Calculated properties

HSE06 gives Lu2ZnSe4 [Fd-3m] a calculated smallest direct band-gap energy Eg,dir of 1.11 eV and a calculated Eg^SOC of 0.94 eV. r2SCAN+rVV10 predicts that LiSi2N3 [Cmc21] has a calculated smallest direct band-gap energy Eg,dir of 6.17 eV. HSE06 gives RuP4 [P21/c] a calculated smallest direct band-gap energy Eg,dir of 1.63 eV. Measurements on RuP4 (r, CdP4 type, P21/c) find a band gap of 0.38 eV (powder, 300 to 500 K, thermal gap, twice the resistivity activation energy, resistivity vs temperature). HSE06 predicts that Sr3AlSb3 [Cmce] has a calculated smallest direct band-gap energy Eg,dir of 1.03 eV and a calculated Eg^SOC of 0.83 eV. In the lab, it shows a band gap of 0.7 eV. HSE06 predicts that AlGeTe [R-3m] has a calculated smallest direct band-gap energy Eg,dir of 1.26 eV and a calculated Eg^SOC of 1.19 eV. HSE06 gives Ba4Fe2Se4I5 [I4/m] a calculated smallest direct band-gap energy Eg,dir of 2.21 eV. HSE06 gives Zn3BeS4 [P-43m] a calculated smallest direct band-gap energy Eg,dir of 4.02 eV. HSE06 gives cubic CaGeO3 perovskite a calculated smallest direct band-gap energy Eg,dir of 3.83 eV. HSE06 predicts that BaSn2O5 [Pbam] has a calculated smallest direct band-gap energy Eg,dir of 3.50 eV. HSE06 predicts that BaIn2Te4 [Cccm] has a calculated smallest direct band-gap energy Eg,dir of 1.84 eV. HSE06 gives Sm4O4Se3 [Amm2] (remark: 4f levels left out) a calculated smallest direct band-gap energy Eg,dir of 2.17 eV and a calculated Eg^SOC of 2.12 eV. Measurements on it find an optical gap of 1.9 eV (roughly, at an unstated temperature, by diffuse reflectance). HSE06 predicts that AgCd2AlS4 [I-42m] has a calculated smallest direct band-gap energy Eg,dir of 2.50 eV. HSE06 gives MnTi2S6 [P-31m] a calculated smallest direct band-gap energy Eg,dir of 0.90 eV. HSE06 gives KCuTiSe3 [Cmcm] a calculated smallest direct band-gap energy Eg,dir of 0.21 eV. HSE06 gives In2GeTe [I-42d] a calculated smallest direct band-gap energy Eg,dir of 0.50 eV and a calculated Eg^SOC of 0.31 eV. HSE06 predicts that NaBeAs [P63/mmc] has a calculated smallest direct band-gap energy Eg,dir of 2.25 eV. HSE06 predicts that Cd4B6O13 [I-43m] has a calculated smallest direct band-gap energy Eg,dir of 4.35 eV and a calculated Eg^SOC of 4.23 eV. HSE06 predicts that Cu2ZnSiSe3S [P1] has a calculated smallest direct band-gap energy Eg,dir of 2.15 eV. HSE06 predicts that CdHfO3 [R-3] has a calculated smallest direct band-gap energy Eg,dir of 4.75 eV. HSE06 predicts that CdNb2O6 [Pbcn] has a calculated smallest direct band-gap energy Eg,dir of 3.37 eV, a calculated Eg^SOC of 3.37 eV, a mass per unit volume of 5.98 g/cc and an E_hull (compound itself excluded from the hull) of 50 meV/atom. When it is measured, the density is 5.93 g/cm³ (single crystal, 290 K). HSE06 predicts that zavaritskite (BiOF) [P4/nmm] has a calculated smallest direct band-gap energy Eg,dir of 4.51 eV and a calculated Eg^SOC of 4.04 eV. Experimentally, BiOF (P4/nmm) has a band gap of 3.93 eV (powder, diffuse reflectance) and a band gap of 3.4 eV. HSE06 gives LiScGeO4 [Pnma] a calculated smallest direct band-gap energy Eg,dir of 5.96 eV. HSE06 gives SrNb6O16 [Amm2] a calculated smallest direct band-gap energy Eg,dir of 3.88 eV, a mass per unit volume of 5.09 g/cc and an E_hull (compound itself excluded from the hull) of 24 meV/atom. HSE06 predicts that Pb2Y2O7 [Fd-3m] has a calculated smallest direct band-gap energy Eg,dir of 2.32 eV.